* layered perovskite strontium orthotitanate, point defect Mg_Sr, 1 in 10: r²SCANh computed largest eigenvalue gap in the neighborhood of the Fermi level 3.342 eV, computed energy of the lowest unoccupied state relative to the highest occupied state 3.342 eV; vs observed: undoped Sr2TiO4 (Ruddlesden-Popper n=1 layered perovskite, tetragonal, I4/mmm): band gap 3.33 eV (powder, UV-Vis diffuse reflectance)
* strontium hafnate (#63): vdW-DF-C09 computed largest eigenvalue gap in the neighborhood of the Fermi level 3.904 eV, computed energy of the lowest unoccupied state relative to the highest occupied state 3.904 eV; vs observed: SrHfO3 (cubic perovskite, Pm-3m): band gap 6.1 eV
* sodium yttrium oxide (#15), point defect v_O⁰ (6-fold site), 32-atom cell: HSE06 computed largest eigenvalue gap in the neighborhood of the Fermi level 3.386 eV, computed energy of the lowest unoccupied state relative to the highest occupied state 1.951 eV
* rhenium(III) iodide (#11), point defect S_I (site 3 of 6), 1 in 18: SOGGA computed largest eigenvalue gap in the neighborhood of the Fermi level 0.556 eV, computed energy of the lowest unoccupied state relative to the highest occupied state 0.000 eV
* Li2VF6 (P42/mnm), Pb substituting for Li, 1 in 8: PBE0 (remark: doubtful) computed largest eigenvalue gap in the neighborhood of the Fermi level 2.109 eV
* ScK2CsP2O8 (#164), point defect Na_K, 1 in 4: DD-r²SCANH computed largest eigenvalue gap in the neighborhood of the Fermi level 8.436 eV, computed energy of the lowest unoccupied state relative to the highest occupied state 8.436 eV
* Zn2CdSe3 (#119), point defect Zn_Cd⁰, 30-atom cell: DD-RSH-CAM computed largest eigenvalue gap in the neighborhood of the Fermi level 2.413 eV, computed energy of the lowest unoccupied state relative to the highest occupied state 2.413 eV
* Ti2ZrBa3O9 (#38): N12-SX computed largest eigenvalue gap in the neighborhood of the Fermi level 4.228 eV, computed energy of the lowest unoccupied state relative to the highest occupied state 4.228 eV
* Ge3N4 (P31c), Ta substituting for Ge (site 2 of 2), 1 in 12: PBEsol computed largest eigenvalue gap in the neighborhood of the Fermi level 2.189 eV, computed energy of the lowest unoccupied state relative to the highest occupied state 0.000 eV
* GaIn5Se3S3 (#1), point defect In_i⁰, 36-atom cell: HSE06+D3(BJ) computed largest eigenvalue gap in the neighborhood of the Fermi level 1.162 eV, computed energy of the lowest unoccupied state relative to the highest occupied state 0.000 eV
* RuLaBa2O6 (#2), point defect Hf_La, 1 in 4: HSE06 (remark: not the ground state) computed largest eigenvalue gap in the neighborhood of the Fermi level 0.357 eV, computed energy of the lowest unoccupied state relative to the highest occupied state 0.318 eV, net spin magnetic moment per cell 11 μ_B, maximum site-projected spin moment 2.165 μ_B
* SrYCuSeTe2 (Cmcm): RS-DDH computed largest eigenvalue gap in the neighborhood of the Fermi level 1.473 eV, computed energy of the lowest unoccupied state relative to the highest occupied state 1.473 eV
* InGaN2 (R3m), neutral In-on-Ga antisite, 28-atom cell: HSE06@PBE computed largest eigenvalue gap in the neighborhood of the Fermi level 1.143 eV, computed energy of the lowest unoccupied state relative to the highest occupied state 1.143 eV; vs observed: In0.5Ga0.5N (alloy, wurtzite, P63mc): band gap 1.75 eV (film, 295 K, optical absorption)
* tribarium silicate (#140), point defect Na_Si, 1 in 4: B3PW91 (remark: doubtful: the moment doesn't fit the electron count, so bands are partly filled on this k-mesh) computed largest eigenvalue gap in the neighborhood of the Fermi level 3.394 eV, computed energy of the lowest unoccupied state relative to the highest occupied state 0.000 eV, net spin magnetic moment per cell 2.5 μ_B, maximum site-projected spin moment 0.468 μ_B
* In5CuS4Se4 (#111), point defect v_In⁰ (next to 2 S and 2 Se), 28-atom cell: DD-r²SCANH computed largest eigenvalue gap in the neighborhood of the Fermi level 0.507 eV, computed energy of the lowest unoccupied state relative to the highest occupied state 0.000 eV, net spin magnetic moment per cell 3 μ_B, maximum site-projected spin moment 0.442 μ_B; vs observed: In5CuS4Se4 (phase not stated): band gap 1.3 eV (film, spray pyrolysis)
* PdFr2Br6 (#225), point defect Cu_Pd, 1 in 4: HSE06+SOC (remark: doubtful: the moment doesn't fit the electron count, so bands are partly filled on this k-mesh) computed largest eigenvalue gap in the neighborhood of the Fermi level 0.789 eV, net spin magnetic moment per cell 2.822 μ_B, maximum site-projected spin moment 0.641 μ_B, maximum absolute site-resolved orbital moment m_orb 0.141 μ_B
* PdCaO3 (#63): r²SCAN+D3(BJ) computed largest eigenvalue gap in the neighborhood of the Fermi level 1.101 eV, computed energy of the lowest unoccupied state relative to the highest occupied state 1.101 eV
* cesium hydride (#194), point defect v_Cs⁰, 36-atom cell: GAM computed largest eigenvalue gap in the neighborhood of the Fermi level 2.314 eV, computed energy of the lowest unoccupied state relative to the highest occupied state 0.000 eV; vs observed: CsH (Fm-3m): band gap 4.4 eV (at zero pressure)
* Cd2MgS3 (#8): HSE06 computed largest eigenvalue gap in the neighborhood of the Fermi level 2.784 eV, computed energy of the lowest unoccupied state relative to the highest occupied state 2.784 eV
* Zn4Be2SSe5 (#156), point defect S_Se⁰ (site 5 of 5), 48-atom cell: HSE06 computed largest eigenvalue gap in the neighborhood of the Fermi level 2.846 eV, computed energy of the lowest unoccupied state relative to the highest occupied state 2.846 eV
* CdLaCsTe3 (#63): HSE06 computed largest eigenvalue gap in the neighborhood of the Fermi level 2.503 eV, computed energy of the lowest unoccupied state relative to the highest occupied state 2.503 eV
* InMg2SbO6 (#146), point defect Bi_Sb, 14.3% Bi: r2SCAN computed largest eigenvalue gap in the neighborhood of the Fermi level 2.623 eV, computed energy of the lowest unoccupied state relative to the highest occupied state 2.623 eV
* Sc2CrSbO8 (Cmmm): PBEsol computed largest eigenvalue gap in the neighborhood of the Fermi level 0.455 eV, computed energy of the lowest unoccupied state relative to the highest occupied state 0.455 eV
* β-lithium orthotantalate: vdW-DF computed largest eigenvalue gap in the neighborhood of the Fermi level 4.737 eV, computed energy of the lowest unoccupied state relative to the highest occupied state 4.737 eV; vs observed: smallest direct gap 4.85 eV (diffuse reflectance)
* zinc-blende ZnS (No. 216), B replacing Zn, 1 in 27: DD-RSH-CAM computed largest eigenvalue gap in the neighborhood of the Fermi level 3.114 eV, net spin magnetic moment per cell 1 μ_B, maximum site-projected spin moment 0.102 μ_B; vs observed: undoped ZnS (zincblende, F-43m): band gap 3.85 eV (19 K, measured value quoted from literature)
* CoCNO2H5Cl2 (C2/c): r²SCANh computed largest eigenvalue gap in the neighborhood of the Fermi level 3.523 eV, computed energy of the lowest unoccupied state relative to the highest occupied state 3.523 eV, maximum site-projected spin moment 2.700 μ_B
* CoI3 (#12), point defect H_i⁰, 32-atom cell: r2SCAN computed largest eigenvalue gap in the neighborhood of the Fermi level 0.732 eV, computed energy of the lowest unoccupied state relative to the highest occupied state 0.732 eV
* HfSiO4 (I41/amd): rMS-RPBEl computed largest eigenvalue gap in the neighborhood of the Fermi level 5.661 eV, computed energy of the lowest unoccupied state relative to the highest occupied state 5.661 eV; vs observed: HfSiO4 (amorphous): band gap 6.0 eV
* AlPSSe3 (#1), point defect v_S⁰, 36-atom cell: HSE06 computed largest eigenvalue gap in the neighborhood of the Fermi level 2.426 eV, computed energy of the lowest unoccupied state relative to the highest occupied state 2.426 eV
* Mg2Zn2SeTe3 (Pm), As substituting for Se, 1 in 4: HSE06 computed largest eigenvalue gap in the neighborhood of the Fermi level 1.685 eV, computed energy of the lowest unoccupied state relative to the highest occupied state 0.000 eV
* α-anhydrous zinc sulfate, point defect As_O (site 2 of 3), 6.25% As: evGW0@r²SCAN (remark: doubtful) computed largest eigenvalue gap in the neighborhood of the Fermi level 3.301 eV
* β-zinc diphosphide (#14): HSE12 computed largest eigenvalue gap in the neighborhood of the Fermi level 1.760 eV, computed energy of the lowest unoccupied state relative to the highest occupied state 1.760 eV; vs observed: band gap 1.6 eV (beta, monoclinic, exciton optical spectroscopy)